First-principles data

[PBEsol] In3PAs2 (space group Imm2) (remark: without LO-TO splitting): highest optical phonon frequency at Γ = 305 cm-1
[SCAN] zinc-blende BP (remark: without LO-TO splitting): highest optical phonon frequency at Γ = 835 cm-1; vs experiment: highest zone-centre phonon 794 cm⁻¹ (zinc blende, 300 K, Raman scattering)